Band gap, by material and method

### LiCu3TiTe4 (P-43m)
| source | value | notes |
|---|---|---|
| r2SCAN meta-GGA | 1.19 eV | calculated |
| HSE06 hybrid DFT | 1.76 eV | calculated |
| DFT (PBEsol) | 0.99 eV | calculated |
| expt. | 1.34 eV | powder, diffuse reflectance |

### cubic SrTiO3 (Pm-3m)
| source | value | notes |
|---|---|---|
| mBJ | 2.87 eV | calculated |
| r2SCAN meta-GGA | 2.26 eV | calculated |
| GW (G0W0 from LDA) | 3.38 eV | calculated |
| expt. | 3.2 eV | 298 K |
| expt. | 3.26 eV | an indirect gap, at a low temperature, by optical absorption, on a single crystal |

### Ca3AlSb3 (Pnma)
| source | value | notes |
|---|---|---|
| G0W0 with spin-orbit coupling | 0.93 eV | calculated |
| r2SCAN meta-GGA | 0.63 eV | calculated |
| HSE06 hybrid DFT | 0.76 eV | calculated |
| expt. | 0.65 eV | - |

### Lu2CoGa8 (P4/mmm)
| source | value | notes |
|---|---|---|
| r2SCAN meta-GGA | 0.00 eV | calculated |
| DFT (PBE) | 0.00 eV | calculated |
| DFT (PBEsol) | 0.00 eV | calculated |
| expt. | 0 eV | a metal, no gap |

### delafossite PdCrO2
| source | value | notes |
|---|---|---|
| HSE06 hybrid DFT | 0.00 eV | calculated |
| r²SCAN+U | 0.00 eV | calculated |
| r2SCAN meta-GGA | 0.00 eV | calculated |
| expt. | 0 eV | delafossite, paramagnetic, metallic, no gap |

### UGe2 (Cmmm)
| source | value | notes |
|---|---|---|
| r2SCAN meta-GGA | 0.00 eV | calculated |
| DFT-LDA | 0.00 eV | calculated |
| HSE06 hybrid DFT | 0.00 eV | calculated |
| expt. | 0 eV | a metal, no gap |

### NaHg2 (P6/mmm)
| source | value | notes |
|---|---|---|
| DFT-LDA | 0.00 eV | calculated |
| DFT (PBEsol) | 0.00 eV | calculated |
| r2SCAN meta-GGA | 0.00 eV | calculated |
| expt. | 0 eV | hexagonal, a metal, no gap |

### zircon-type ScPO4 (I41/amd)
| source | value | notes |
|---|---|---|
| r2SCAN meta-GGA | 5.19 eV | calculated |
| DFT (PBEsol) | 4.69 eV | calculated |
| DFT-LDA | 4.72 eV | calculated |
| expt. | 7.2 eV | - |
| expt. | 7.0 eV | optical gap, single crystal, excitonic |
| expt. | 7.5 eV | optical gap, powder, exciton peak in VUV luminescence excitation spectrum |

### quaternary Heusler MnFeCoGe
| source | value | notes |
|---|---|---|
| HSE06 hybrid DFT | 0.00 eV | calculated |
| r2SCAN meta-GGA | 0.00 eV | calculated |
| DFT (PBE) | 0.00 eV | calculated |
| expt. | 0 eV | metallic, no gap |

### troilite (FeS) (P-62c)
| source | value | notes |
|---|---|---|
| r²SCAN+rVV10 | 0.86 eV | calculated |
| r2SCAN meta-GGA | 0.88 eV | calculated |
| HSE06 hybrid DFT | 2.32 eV | calculated |
| expt. | 0.1 eV | p-type |
| expt. | 0.04 eV | hexagonal troilite |

### U2Rh2Sn (P4/mbm)
| source | value | notes |
|---|---|---|
| r2SCAN meta-GGA | 0.00 eV | calculated |
| DFT-LDA | 0.00 eV | calculated |
| DFT (PBE) | 0.00 eV | calculated |
| expt. | 0 eV | metallic, no gap |

### RbAu(IO3)4 (C2)
| source | value | notes |
|---|---|---|
| DFT (PBEsol) | 2.29 eV | calculated |
| DFT-LDA | 2.10 eV | calculated |
| r2SCAN meta-GGA | 2.64 eV | calculated |
| expt. | 2.5 eV | - |